According to HSE12s, LaLi3Al2 in P6/mmm (remark: doubtful: the cell is unstable against strain in DFT) has a stiffness matrix element C11 of 7.69 GPa, a stiffness matrix element C12 of 93.28 GPa, a stiffness matrix element C13 of 10.06 GPa, a stiffness matrix element C33 of 72.29 GPa and a stiffness matrix element C44 of 28.98 GPa.
According to DD-r2SCANH, Na2TiF6 in P-31m (at the lattice parameters of Na2ZrF6) has a theoretical smallest valence-to-conduction band gap at the same k-point of 10.76 eV.
According to PBEsol, ZnMn2TiO6 in R3 has a K_0 of 176 GPa.
According to LDA, Fe2CoAlC in P4/mmm has a total magnetic moment per atom of 0.10 μB/atom.
At the PBEsol level, TaRh2 in Cmcm shows an enthalpy of formation of -0.54 eV atom⁻¹.
According to r2SCAN, FePt6Ni in P4/mmm (-1% isotropic strain within the (001) plane) has a total magnetic moment per atom of 0.78 μB/atom.
At the r2SCAN+D3(BJ) level, Ti4S2Se5Te in P3m1 shows an atomic volume of 21.7 Å3/atom.
According to MACE-MPA-0 (machine-learned potential), Pb3Zn4S5Se2 in R3m has an enthalpy of formation of -0.56 eV atom⁻¹.
According to PET-MAD-S 1.6 (machine-learned potential), Na2Hg2CaBi2 in R-3m has an atomic volume of 29.9 Å3/atom.
According to r2SCAN, hexagonal FeGe in P6/mmm (+3% [0001] uniaxial strain) has an atomic volume of 15.1 Å3/atom. Experiment gives unstrained FeGe (P213) a volume of 12.89 Å³/atom (diffraction).
According to r2SCAN+rVV10, Ge2H12Ga2N2 in P2_1/c has a theoretical smallest valence-to-conduction band gap at the same k-point of 3.998 eV.
At the PBEsol level, ordered GaAs0.4Sb0.6 in I-4m2 (+1.6% [110] uniaxial strain) shows an atomic volume of 26.3 Å3/atom.
According to MACE-MPA-0+D3(BJ) (machine-learned potential), Na2SrSe2 in P-3m1 (-1% biaxial strain in the (11-20) plane) has a ΔE vs. the undeformed cell of 1.139 meV/atom and an average in-plane stress (tensile positive) of -0.691 GPa.
At the rVV10 level, Mn2CoGe in P4/mmm (+1.5% biaxial strain in the (001) plane) shows a N(E) within ~0.2 eV of E_F of 0.805 states/eV per atom, an average electron speed at the Fermi level of 2.111 10⁵ m/s, a spin polarisation in the vicinity of the Fermi level of -30.36 %, a highest spin moment of any atom of 2.264 Bohr magnetons, a MAE (positive for easy axis) of 0.067 meV/atom and a K_MCA (> 0 for an easy axis) of 0.864 MJ/m³.
According to HSEsol, 1T-VTe2 in P-3m1 has a total magnetic moment per atom of 0.49 μB/atom.
According to r2SCAN50, Ba2SiO4 in P2_1/m ((100) plane strained biaxially by -3.6%, remaining dimensions unchanged) has a theoretical smallest valence-to-conduction band gap at the same k-point of 9.657 eV.